Ba₆PtZn₂ (space group P2₁/c, #14) by r2SCAN → Zn magnetic moment 0.08 μ_B
La₆Rh₂O (space group P2₁/c, #14) by r2SCAN → Rh magnetic moment 0.03 μ_B
KU₂(PO₄)₃ (space group R3̄c, #167) by r2SCAN+U → U magnetic moment 1.69 μ_B
C8H11ClCoN3O5P (space group C2/m) by r2SCAN+rVV10 → Co magnetic moment 2.56 μ_B, Cl magnetic moment 0.10 μ_B
La₂Ni₁₂Cu₅ (space group R3̄m, #166) by r2SCAN → La magnetic moment -0.07 μ_B
Fe3Pd2Pt2 (space group C2/m) by r2SCAN → Pd magnetic moment 0.24 μ_B, Pt magnetic moment 0.42 μ_B
LiTl2VCl5 (space group Cmc21) by r2SCAN+U+rVV10 → V magnetic moment 2.50 μ_B
U₂O₂Te (space group I4/mmm, #139) by r2SCAN → U magnetic moment 2.27 μ_B, O magnetic moment -0.03 μ_B
quadruple perovskite YbCu₃Mn₄O₁₂ by r2SCAN+U → Yb magnetic moment -0.77 μ_B, Mn magnetic moment 2.85 μ_B
MnCo₃ (space group I4/mmm, #139) by r2SCAN → Mn magnetic moment 3.52 μ_B; vs lab value: Co0.75Mn0.25 (alloy, Fm-3m): ordered moment = 0.21 μB (for Mn, average moment)
NiRuIr₃ (space group P2₁/m, #11) by r2SCAN → Ni magnetic moment 0.55 μ_B, Ru magnetic moment 0.36 μ_B
ScTi₂Zn₉ (space group R3̄m, #166) by r2SCAN → Sc magnetic moment 0.08 μ_B, Ti magnetic moment 1.05 μ_B
NaInNpBr6 (space group P-31c) by r2SCAN+rVV10 → Np magnetic moment 3.01 μ_B, Br magnetic moment -0.03 μ_B
Mg₃₀NiMnO₃₂ (space group P4/mmm, #123) by r2SCAN+U → Ni magnetic moment -1.69 μ_B, Mn magnetic moment 4.20 μ_B
Sr5BiNi2O10 (space group I4/mmm) by r2SCAN+U → Ni magnetic moment 1.04 μ_B
Na2TiV2S6 (space group C2/m) by r2SCAN → Ti magnetic moment 0.21 μ_B, V magnetic moment 1.67 μ_B
LaCu₃O₄ (space group Pm3̄n, #223) by r2SCAN+U → Cu magnetic moment 0.42 μ_B, O magnetic moment 0.21 μ_B
Li₂PbPuBr₈ (space group P1̄, #2) by r2SCAN+U → Pu magnetic moment 4.06 μ_B
Cu₂InF₆ (space group C2/m, #12) by r2SCAN → Cu magnetic moment 0.43 μ_B
Mn₂Co₂Ir₂AlSi (space group P4̄m2, #115) by r2SCAN → Co magnetic moment 1.33 μ_B, Ir magnetic moment 0.15 μ_B, Al magnetic moment -0.07 μ_B, Si magnetic moment -0.05 μ_B
Ba₄AuZn₂ (space group Cmcm, #63) by r2SCAN → Au magnetic moment 0.03 μ_B
Y₃Fe₇Co₂ (space group R3̄m, #166) by r2SCAN → Co magnetic moment 1.86 μ_B
CsBe₂UF₈ (space group R32, #155) by r2SCAN+U → U magnetic moment 2.48 μ_B
KNaPa2S5 (space group I4/mcm) by r2SCAN → Pa magnetic moment 0.80 μ_B
Na₄ZnCr₃O₈ (space group R3̄m, #166) by r2SCAN+U → Cr magnetic moment 2.30 μ_B
ScZr₂Cu (space group I4/mmm, #139) by r2SCAN → Sc magnetic moment 0.05 μ_B
LiCrV(PO₄)₂F₂ (space group P1, #1) by r2SCAN+U → Cr magnetic moment 2.40 μ_B, V magnetic moment 0.81 μ_B
EuZn₂Si₂ (space group I4/mmm, #139) by r2SCAN → Eu magnetic moment 6.81 μ_B
Na₂CoPdO₄ (space group P2/m, #10) by r2SCAN+U → Pd magnetic moment 0.51 μ_B
EuOs₂P₂ (space group I4/mmm, #139) by r2SCAN → Eu magnetic moment 6.79 μ_B, Os magnetic moment -0.04 μ_B
NiPd6Au (space group P4/mmm) by r2SCAN → Ni magnetic moment 1.13 μ_B
CrFeRh₄Ga₂ (space group P4/mmm, #123) by r2SCAN → Cr magnetic moment 2.89 μ_B, Fe magnetic moment 3.42 μ_B, Rh magnetic moment 0.45 μ_B